Formula & Space group & Case & Functional & Remark & Result & experiment \\
\hline
ordered HgS$_{0.5}$Se$_{0.5}$ & P6$_3$mc, no. 186 & - & SevenNet-l3i5 (machine-learned potential) & - & lowest optical phonon at the zone centre (negative if imaginary) 19.02 cm⁻¹ & - \\
Na$_4$MoWO$_8$ (sodium molybdenum tungsten oxide) & F-43m, no. 216 & ε_[110] = +1.2%, uniaxial & optB88-vdW & - & hole mass (harmonic mean over directions) 3.781 m_e & - \\
PbSi3C2Ge2 & Cm & +1% biaxial strain in the (001) plane & PBEsol & - & longest distance from Si to its first shell of neighbours 1.959 Å; strain normal to the (001) plane -0.629 % & - \\
SrCaSn$_2$O$_6$ (strontium calcium tin oxide) & Fm-3m, no. 225 & - & PBEsol & - & density 5.789 g/cm³; mean distance to the nearest neighbour 2.189 Å; lattice constant a 8.088 Å; mean distance from the Sn site to its 6 nearest neighbours 2.022 Å & - \\
NiAg & R-3m & +3% biaxial strain in the (11-20) plane, other dimensions held & PBEsol & doubtful: it includes the strain energy of another functional's geometry & energy relative to the unstrained cell 62.15 meV/atom & - \\
Be$_5$ZnO$_6$ (beryllium zinc oxide) & Cm, no. 8 & +1% biaxial strain parallel to (001) & PBE & - & theoretical band gap 4.01 eV & - \\
Hg$_4$Cd$_4$S$_7$Se & Pm, no. 6 & - & RPBE & - & volume 27.4 Å³ per atom & - \\
TlI & - & sheet, +6% biaxial strain in its plane & rev-vdW-DF2 & - & ionization energy 5.76 eV & - \\
SnZn$_3$O$_4$ (tin zinc oxide) & P3m1, no. 156 & - & PET-OMat-S (machine-learned potential) & - & volume 13.9 Å³ per atom & - \\
SiO$_2$ & Cc, no. 9 & - & PBEsol & - & volume 15.5 Å³ per atom & volume 14.74 Å³/atom (diffraction) \\
YP (yttrium phosphide) & Fm-3m, no. 225 & - & AM05 & - & volume 22.0 Å³ per atom & volume 22.57 Å³/atom (diffraction) \\
LaBiFe$_2$O$_6$ (lanthanum bismuth iron oxide) & R32, no. 155 & at 7.5 GPa & PBE & - & theoretical band gap 0.00 eV & LaBiFe2O6 (orthorhombic perovskite, Pnma) at ambient pressure: band gap 2.17 eV (ceramic, UV-Vis-NIR diffuse reflectance) \\
intermetallic Zn$_2$Bi & P6/mmm, no. 191 & - & SevenNet-0 (machine-learned potential) & - & formation energy 0.18 eV per atom & - \\
ScGaAl$_6$N$_8$ (scandium gallium aluminum nitride) & Pm, no. 6 & - & PET-OMAD-S (machine-learned potential) & - & volume 11.0 Å³ per atom & - \\
SbFe$_3$O$_6$ & R3, no. 146 & - & LDA & doubtful: it includes the strain energy of another functional's geometry & formation energy -1.43 eV per atom & - \\
Ga$_4$PAs$_2$Sb & P3m1, no. 156 & - & revPBE+D3(BJ) & doubtful: it includes the strain energy of another functional's geometry & formation energy -0.19 eV per atom & - \\
Au3CuSn4 & P2/m & -2.4% biaxial strain in the (010) plane & PBE & - & density of states within about 0.2 eV of the Fermi level 0.341 states/eV per atom; energy relative to the unstrained cell 8.545 meV/atom; mean in-plane stress, positive in tension -2.617 GPa & - \\
Mo$_5$B$_6$ (molybdenum boride) & Cmmm, no. 65 & - & PBEsol & - & formation energy -0.52 eV per atom & - \\
AgY$_2$Ge$_2$ (silver yttrium germanide) & P4/mbm, no. 127 & -1% biaxial strain parallel to (100) & PBE & - & volume 21.6 Å³ per atom & - \\
ZnCa$_2$O$_2$Cl$_2$ & I4/mmm, no. 139 & at 5 GPa & PBEsol & - & lowest optical phonon at the zone centre (negative if imaginary) 112.6 cm⁻¹ & - \\
mu-phase Fe$_6$Ta$_7$ & - & +1.6% biaxial strain parallel to (0001) & PBEsol & - & magnetic moment 0.44 μB per atom & - \\
Cu2ZnTiS4 & Pmn21 & - & PBE & - & theoretical band gap 0.89 eV & - \\
NbTaCSi & R3m, no. 160 & - & PET-OMAD-S (machine-learned potential) & - & formation energy -0.51 eV per atom & - \\
BaPbHf$_2$O$_6$ (barium lead hafnium oxide) & P4/mmm, no. 123 & -0.8% biaxial strain parallel to (001) & PBE & - & volume 14.5 Å³ per atom & - \\
NbMoPt4Si6 & Pm & - & MACE-MPA-0 (machine-learned potential) & - & formation energy -0.63 eV per atom & - \\
Mg3Zn2O5 & R-3m & +1.5% uniaxial strain along [0001] & PBEsol & - & lattice constant a 2.991 Å; lattice constant c 37.08 Å; density 4.920 g/cm³; mean distance to the nearest neighbour 2.115 Å; shortest distance from Mg to its first shell of neighbours 2.105 Å; longest distance from Mg to its first shell of neighbours 2.121 Å & - \\
zinc-blende PbTe & - & - & PET-MAD-S 1.6 (machine-learned potential) & - & formation energy -0.26 eV per atom & PbTe (Fm-3m): formation enthalpy -70.7 kJ/mol (298 K) \\
intermetallic Ni$_7$Pd & Fm-3m, no. 225 & - & PBE & - & density 9.316 g/cm³; mean distance to the nearest neighbour 2.535 Å; lattice constant a 7.171 Å; mean distance from the Pd site to its 12 nearest neighbours 2.535 Å & - \\
TaAs (tantalum arsenide) & I4$_1$md, no. 109 & -1.5% biaxial strain parallel to (110) & r2SCAN & - & volume 17.0 Å³ per atom & - \\
A15 OsMo$_3$ & - & - & r2SCAN & - & volume 15.3 Å³ per atom & volume 15.33 Å³/atom (diffraction) \\
HfTa$_4$W$_2$C$_7$ (hafnium tantalum tungsten carbide) & R3m, no. 160 & -1.5% biaxial strain parallel to (0001) & r2SCAN & - & density of states within about 0.4 eV of the Fermi level 0.314 states/eV per atom; energy relative to the unstrained cell 9.257 meV/atom; mean in-plane stress, positive in tension -9.318 GPa & - \\
ScGaAl$_2$N$_4$ (scandium gallium aluminum nitride) & P-42m, no. 111 & - & PET-OMAD-S (machine-learned potential) & - & shear modulus (Hill average) 75.32 GPa; Young's modulus (Hill average) 197.7 GPa; elastic constant C11 239.5 GPa; elastic constant C12 140.1 GPa; elastic constant C13 144.7 GPa; elastic constant C33 243.4 GPa & - \\